Calculated properties

- body-centered cubic columbium, -2% biaxial strain parallel to (001): GFN1-xTB (tight binding) V/N 18.7 Å³ per atom [measured: unstrained Nb (Im-3m): volume 18.07 Å³/atom (diffraction)]
- trigonal O6 Pb1 Ra1 W1 (space group P312, No. 149): DFT (PBEsol) V/N 16.9 Å³ per atom
- tetragonal Ag1 V1 Zn2 (space group P4/mmm, No. 123): r2SCAN meta-GGA V/N 14.5 Å³ per atom
- trigonal ordered Mg0.5Zn0.5S (space group P3m1, No. 156), +3% axial strain in the [1-100] direction: r2SCAN meta-GGA V/N 21.4 Å³ per atom